First-principles data

Formula  Symmetry  System  expt.  Method  Remark  Result
HgS2Zn  Pmn2_1, orthorhombic  -  -  mTASK  -  computed E_g^dir 1.778 eV
In6NbSbTe4  C2/m  -  -  PBEsol  -  cell volume per atom 27.5 Å3/atom
Si7Sn  Pmm2, orthorhombic  at 1.5 GPa  -  PBEsol  without LO-TO splitting  highest-frequency Γ mode without LO–TO splitting 505 cm⁻¹
AsCdInS  R3m, rhombohedral  -  -  MACE-MPA-0 (machine-learned potential)  -  modulus of rigidity (Hill average) 19.50 GPa; polycrystalline Young's modulus (Hill) 52.09 GPa; c11 80.70 GPa; c12 37.81 GPa; c13 34.79 GPa; c33 101.8 GPa
As2CdCuP2Sr4  Pm, monoclinic  -  -  LDA  -  cell volume per atom 26.5 Å3/atom
MgS2Zn  Pmmn, orthorhombic  -  -  HSE06  -  computed energy band gap 2.08 eV
AlInMgTe4  I-4, tetragonal  -  -  HSE06  -  computed E_g^dir 2.370 eV
GeSi  P2_1, monoclinic  -  -  PBEsol  doubtful  static dielectric constant κ 29.3
YAlPAs  R3m  -  -  PBEsol  -  cell volume per atom 26.3 Å3/atom
AsCo2SiY  Fmm2, orthorhombic  -  -  PBEsol+SOC  -  net spin moment 0.22 μB per atom
Al2BNP2  Cm  -  -  optPBE-vdW  -  cell volume per atom 14.2 Å3/atom
O12WY6  R-3, rhombohedral  -1.2% uniaxial strain along [0001]  -  r2SCAN  -  E_strain 1.395 meV per atom; stress along the uniaxial loading direction (positive for tension) -2.787 GPa
CuF6Ge  P-1, triclinic  -1.5% biaxial strain in the (001) plane, other dimensions held  -  r2SCAN  without LO-TO splitting  highest-frequency Γ mode without LO–TO splitting 661 cm⁻¹
N3Sb2Ta  P4/mmm, tetragonal  -  -  r2SCAN  -  formation energy per atom 0.69 eV atom⁻¹
As3SSc4  Cmmm, orthorhombic  -  -  HISS  without LO-TO splitting  highest-frequency Γ mode without LO–TO splitting 302 cm⁻¹
GaLi2O4V  I-4, tetragonal  -  -  r2SCAN  -  net spin moment 0.25 μB per atom
TlI  P21/m  -  TlI (Pm-3m): volume 36.99 Å³/atom (diffraction)  rVV10  -  cell volume per atom 39.5 Å3/atom
O4SeSr  I4_1/amd, tetragonal  -  -  mBEEF  -  computed energy band gap 4.45 eV
Cu2Pt3  R-3m, rhombohedral  -  -  PBEsol  -  N(E) within ~0.2 eV of E_F 0.834 states/eV per atom; modulus of rigidity (Hill average) 85.33 GPa; polycrystalline Young's modulus (Hill) 229.0 GPa; c11 417.6 GPa; c12 178.4 GPa; c13 159.1 GPa
GaZn3Zr2  Pmm2, orthorhombic  -  -  AM05  -  computed energy band gap 0.00 eV
Co2CuTa2V  C2/m, monoclinic  -  -  r2SCAN+rVV10  -  N(E) within ~0.2 eV of E_F 1.037 states/eV per atom
VRhZn  P4/nmm  -2% biaxial strain in the (001) plane  -  r2SCAN  -  cell volume per atom 13.2 Å3/atom
AsInSeZn  R3m, rhombohedral  +1% biaxial strain in the (0001) plane  -  TM  -  cell volume per atom 25.8 Å3/atom
Ag3PS4  Pmn21  -0.5% biaxial strain in the (100) plane  -  r2SCAN  -  lowest ω_opt(Γ) (< 0 if imaginary) 23.67 cm⁻¹; one-third of the trace of the high-frequency dielectric tensor 6.455; long-wavelength index of refraction (isotropic average) 2.541